First-principles data

Within PBEsol+SOC, YGa3 [Pm-3m] (on the lattice of YAl3) is found to have a mean density of states in a window of roughly ±0.2 eV centred on EF of 0.408 states/eV per atom and a mean Fermi velocity ⟨vF⟩ of 7.564 10⁵ m/s. Si2CGe [Pm, no. 6] (uniaxial strain ε = +2.4% along [001]) was studied in GGA-PBEsol, where its mean density of states in a window of roughly ±0.2 eV centred on EF equals 0.134 states/eV per atom. ordered Ga0.5Al0.5N [P3m1, no. 156] (17% unlike-species pairs, P3m1 ordering) was studied in DFT-LDA, where its average volume per atom equals 11 Å³ per atom. Within r²SCAN, pyrochlore lanthanum dititanate [Fd-3m, no. 227] (+3% equibiaxial strain in (001)) is found to have a CBM effective mass of 0.94 m_e. Within GFN1-xTB (tight binding), ordered In0.5Ga0.25Al0.25N [Cm, no. 8] (+2% axial strain along [100] at fixed cross-section) is found to have a strain energy per atom of 2.613 meV per atom and a uniaxial stress (tension positive) of 2.794 GPa. Within HSE, a sheet of MoSSe (remark: doubtful) is found to have a CBM depth below vacuum of 4.4 eV. Within PBE+D3(BJ), 1T-hafnium diselenide (+1.6% equibiaxial strain in (0001), other strain components zero) is found to have a strain energy per atom of 5.280 meV per atom and an average in-plane stress (tensile positive) of 2.175 GPa. Within EAM (force field), intermetallic Ni3Ag3Al2 [Pmm2, no. 25] is found to have an average volume per atom of 15 Å³ per atom. ordered In0.5Al0.5As0.25P0.25Sb0.5 [Pmm2, no. 25] (uniaxial strain ε = -1.5% along [100]) was studied in GGA-PBE, where its average volume per atom equals 29 Å³ per atom. MgGeO3 (magnesium metagermanate) [P4mm, no. 99] was studied in vdW-DF, where its calculated smallest valence-to-conduction band gap at the same k-point equals 2.435 eV. When MgGeO3 (Pbca) is measured, the optical gap is 5.68 eV (polycrystal, 295 K, diffuse reflectance). Within MACE-MPA-0 (machine-learned potential), yttrium scandium aluminum nitride (YScAlN3) [P3m1, no. 156] (+1.5% equibiaxial strain in (0001)) is found to have an average volume per atom of 12 Å³ per atom. iron cobalt boride (Fe3CoB4) [C2221, no. 20] was studied in GGA-PBE (remark: doubtful: it includes the strain energy of another functional's geometry), where its energy relative to the Imm2 ordering equals 10.68 meV per atom.